Calculated properties

| crystal | symmetry | system | method | remark | magnetization M [μB/atom] | measured |
|---|---|---|---|---|---|---|
| NbTiO₄ | P4/mmm | - | WC | - | 0.16 | - |
| FePtPdNi | Pmmm | - | DFT (PBE) | - | 1.18 | - |
| FeCo₃ | P4/mmm | - | DFT (PBEsol) | - | 1.81 | - |
| CoPt | Pm-3m | - | WC | - | 1.12 | CoPt (tetragonal, P4/mmm): saturation moment per atom 1.18 μB (low temperature) |
| VNbO4 | I-4m2 | - | SCAN | - | 0.33 | - |
| La₂TiFeO₆ | P4/mmm | - | PBE+U | doubtful | 0.42 | - |
| CoCrGe₂ | P2₁ | -1% uniaxial deformation along [001] | vdW-DF2 | - | 0.24 | - |
| MnCoC₂O₆ | R3̄ | ε_biax = -2.25% in the (0001) plane | DFT (PBE) | - | 0.20 | - |
| TiVO₄ | Cmmm | same cell size and shape as WVO₄ | DFT (PBE) | - | 0.17 | - |
| V₂TaNbO₈ | Imm2 | spins antiparallel between neighbouring (001) planes | DFT (PBEsol) | - | 0.00 | - |
| CrAlHfN3 | I4mm | - | BLYP | - | 0.43 | - |
| Li₂Ti₂CrO₇ | P2₁/m | - | DFT (r2SCAN) | - | 0.17 | - |
| MgNi₅O₈ | F4̄3m | - | DFT (r2SCAN) | - | 0.14 | - |
| B2 CoFe | Pm3̄m | - | WC | - | 2.22 | saturation moment per atom 2.5 μB (0 K) |
| MnCoSn₂O₆ | R3 | - | DFT (PBEsol) | not the ground state | 0.80 | - |
| Cu2Sb-type MnAlGe | P4/nmm | -1% uniaxial deformation along [001] | DFT (PBEsol) | - | 0.57 | unstrained MnAlGe (Cu2Sb type, P4/nmm): saturation moment per atom 0.567 μB (spontaneous moment) |
| CoPd | R3̄m | - | DFT (r2SCAN) | - | 1.14 | CoPd (alloy, Fm-3m): saturation moment per atom 1.165 μB (magnetic induction) |
| γ′-Ni3Al | Pm-3m | +0.8% uniaxial strain along [001] | DFT (PBEsol) | - | 0.17 | unstrained Ni3Al (Pm-3m): saturation moment per atom 0.0563 μB (magnetization measurement) |
| Fe₃Co | Cmmm | - | WC | - | 2.17 | Fe3Co (phase not stated): saturation moment per atom 2.5 μB (approximate peak value of Fe-Co alloys near this composition) |
| Mn₂AuGe | P4/mmm | - | DFT (PBE) | - | 0.00 | - |
| H₂InFeO₄ | Pm | - | DFT (PBE) | not the ground state | 0.62 | - |
| NiS | Fm-3m | +4.5% uniaxial strain along [111] | DFT (LDA) | - | 0.00 | - |
| MnFeNi₂ | I4̄m2 | - | DFT (r2SCAN) | not the ground state | 1.95 | - |
| La4Al3FeO12 | Im-3m | +1.2% biaxial strain in the (001) plane | DFT (r2SCAN) | - | 0.25 | - |
| HfVS₄ | P3̄m1 | ε_biax = +2% in the (0001) plane | PBE+D3(BJ) | - | 0.18 | - |
| FeNi3Si2 | P-3m1 | at 12 GPa | WC | - | 0.12 | - |
| Cr₂Se₃ | R3̄ | - | hybrid DFT (HSE06) | - | 0.00 | - |
| spinel ZnCr₂S₄ | - | FM ordering | TASK | - | 0.86 | ZnCr2S4 (Fd-3m): saturation moment per atom 0.8571 μB (single crystal, in a saturating field, 1.5 K, pulsed-field magnetisation) |
| FeCoB₂ | P2₁/m | +4.5% uniaxial deformation along [001] | DFT (PBE) | - | 0.29 | - |
| Mn2NiAuSb2 | R3m | - | WC | - | 1.47 | - |
| MnFeNi6 | P4/mmm | - | DFT (PBE) | - | 1.24 | - |
| Pt₄GeV | P6̄m2 | under biaxial strain of +2.4% in the (0001) plane, other dimensions fixed | LAK | - | 0.31 | - |